Simulation summary

Within DFT-PBEsol, monoclinic MnFeO3 (space group P2_1/m, #11) is found to have a magnetization M of 1.40 μ_B/atom. Within SevenNet-l3i5+D3(BJ) (machine-learned potential), orthorhombic C4H6N2S2Ge (space group Pmmn, #59) (remark: doubtful: it relaxed to a cell whose proportions differ from the given one's by over 8%) is found to have a volume per atom of 13.0 Å³ per atom. As measured, unstrained MoGe2 (Pnma) has a volume of 15.65 Å³/atom (diffraction). tetragonal MoGe2 (under biaxial strain of -1.2% in the (100) plane) was studied in PET-OMat-S (machine-learned potential), where its volume per atom equals 15.1 Å³ per atom. Within TPSS, tetragonal Hg2PdHf (space group P4/mmm, #123) is found to have a theoretical Eg of 0.00 eV. Zn3STe2 (space group I212121) was studied in DFT-HSE06, where its E − E(C222 ordering) equals 6.331 meV per atom. Within PET-MAD-S 1.6+D3(BJ) (machine-learned potential), PS3F (space group Pc) (+1.2% biaxial strain in the (100) plane) is found to have a volume per atom of 23.2 Å³ per atom. Within DFT-PBEsol, cubic SnPt4U (space group F-43m, #216) is found to have a spin polarization P close to the Fermi level of 81.13 %, a Hill shear modulus of 71.59 GPa, a Young's modulus (Voigt–Reuss–Hill average) of 192.0 GPa, a C11 of 267.7 GPa, a C12 of 168.0 GPa and a C44 of 91.23 GPa. As measured, unstrained Sc2O3 (Ia-3) has a bulk modulus of 189 GPa (powder, equation of state). Sc2O3 (space group P63/mmc) (on the lattice of Ga2O3) was studied in MACE-MPA-0+D3(BJ) (machine-learned potential), where its bulk modulus K equals 306 GPa.